Simulation summary

Within DFT (LDA), the (110) surface plane of orthorhombic tridymite (silicon dioxide) in C222$_{1}$, no. 20 (thickness t = 13.2 Å) (remark: doubtful: it includes the strain energy of another functional's geometry) is found to have a surface energy of 1.95 J/m^2. As measured, SiO2 (amorphous) has a mean surface energy of 0.259 J/m² (296 K, heat of solution).
The (010) surface of Al4PAs3 in Cm (9.9 Å film) was studied in rSCAN, where its electron affinity (EA) equals 3.81 eV.
Nb$_{2}$MgO$_{5}$ in Cmcm, no. 63 was studied in DFT-PBEsol, where its lattice parameter along the a axis equals 3.709 Å, its b-axis length equals 10.85 Å, its c equals 9.779 Å, its theoretical density equals 4.898 g/cm^3, its average nearest-neighbor distance ⟨d$_{NN}$⟩ equals 1.959 Å and its minimum atomic pair distance r$_{min}$ equals 1.947 Å.
InNi$_{2}$Sb (100) in Pmn2$_{1}$, no. 31 (thickness t = 5.7 Å) was studied in DFT-PBE, where its vacuum work function equals 4.46 eV.
Neutral antisite Ge on the Sb sublattice (Ge$_{\mathrm{Sb}}$) in ScGe$_{2}$SbTe$_{5}$ in P3m1, no. 156 (calculated in a cell of 36 atoms) was studied in rev-vdW-DF2, where its calculated largest energy gap near the Fermi level equals 0.428 eV and its calculated HOMO-LUMO energy gap ΔE$_{HL}$ equals 0.000 eV.
Within DFT-PBE, SnCu$_{3}$ (10$\bar{1}$0) in P6$_{3}$/mmc, no. 194 (thickness t = 9.7 Å) is found to have an average nearest-neighbor distance ⟨d$_{NN}$⟩ of 2.589 Å, a film thickness measured between the outermost atomic centers of 8.193 Å and a minimum atomic pair distance r$_{min}$ of 2.507 Å.
Neutral antisite Ge on the Sn sublattice (Ge$_{\mathrm{Sn}}$) in SnGeSe$_{4}$ in P2/m, no. 10 (24-atom supercell under +1.5% (100) biaxial strain ({0001} of the parent hexagonal lattice), pure-element chemical potentials) was studied in DFT (LDA) (remark: doubtful: it includes the strain energy of another functional's geometry), where its defect formation energy equals 0.74 eV.
SrBaCl$_{4}$ (101) in P4/mmm, no. 123 (thickness t = 16.3 Å) was studied in DFT-PBEsol, where its calculated bandgap equals 5.11 eV.
aluminum orthophosphate (100) in I$\bar{4}$, no. 82 (thickness t = 7.6 Å) was studied in HSE06@PBE, where its ionisation energy equals 9.77 eV.
Within DFT-PBE, bcc tantalum metal (110) (thickness t = 11.7 Å) is found to have a density of states within about 0.2 eV of the Fermi energy of 1.360 states/eV per atom.
Within PBE0@PBE, neutral antisite P on the Al sublattice (P$_{\mathrm{Al}}$) (site 2 of 2) in Al$_{4}$GaP$_{5}$ in Imm2, no. 44 (calculated in a cell of 30 atoms) is found to have a calculated largest energy gap near the Fermi level of 1.334 eV and a calculated HOMO-LUMO energy gap ΔE$_{HL}$ of 1.038 eV.
A neutral Nb vacancy in Nb2CSn MAX phase in P63/mmc (32-atom cell, from the pure elements) was studied in PET-OMAD-S (machine-learned potential), where its defect formation energy equals 2.73 eV.
palladium ditelluride in P$\bar{3}$m1, no. 164 was studied in PET-OMAD-S (machine-learned potential), where its mean atomic volume equals 23.8 Å³ per atom. Measurements on PdTe2 (P-3m1) find a volume of 23.90 Å³/atom (113 K, diffraction).
Within DFT (LDA), Ni$_{3}$Co$_{4}$Fe$_{7}$ in P4/mmm, no. 123 is found to have a density of states within about 0.4 eV of the Fermi energy of 1.204 states/eV per atom, a spin polarization ratio near the Fermi energy of -63.24 % and a largest single-site spin moment (m$_{max}$) of 2.622 μ_B.
Within DFT (r2SCAN), NbZrHfN$_{3}$ in I4mm, no. 107 (remark: doubtful) is found to have a density of states within about 0.4 eV of the Fermi energy of 0.299 states/eV per atom.
Within DFT-PBE, TaYC$_{2}$ (11$\bar{2}$0) in R$\bar{3}$m, no. 166 (thickness t = 8.1 Å) is found to have a density of states within about 0.2 eV of the Fermi energy of 0.302 states/eV per atom.